Calculated properties

HgSTe₄ [Pmmn]; r2SCAN meta-GGA; atomic volume 33.1 Å³ per atom
MnFeCo₆ [P4/mmm]; GGA-PBE; atomic volume 11.0 Å³ per atom
SrFe₂ZrO₆ [P4/mmm], under an applied pressure of 6 GPa; rigid-ion Morse (force field); atomic volume 10.9 Å³ per atom
oxyvanite (trivanadium pentoxide), -3% equibiaxial strain in (001); GGA-PBEsol; atomic volume 9.6 Å³ per atom [experiment: unstrained V3O5 (C2/c): volume = 10.17 Å³/atom (diffraction)]
TaPb₂CGe₂ [P3m1], under an applied pressure of 1 GPa; GGA-PBE; atomic volume 22.5 Å³ per atom
LuZr [Cm], -0.8% uniaxial strain along [010]; GGA-PBEsol; atomic volume 24.5 Å³ per atom
V6O13 [C2/m], -0.5% biaxial strain in the (001) plane; GGA-PBE; atomic volume 11.6 Å³ per atom [experiment: unstrained V6O13 (C2/m): volume = 11.49 Å³/atom (diffraction)]
La₂ScInO₆ [P2₁/c], -2.4% equibiaxial strain in (001); MACE-MPA-0 (machine-learned potential); atomic volume 13.7 Å³ per atom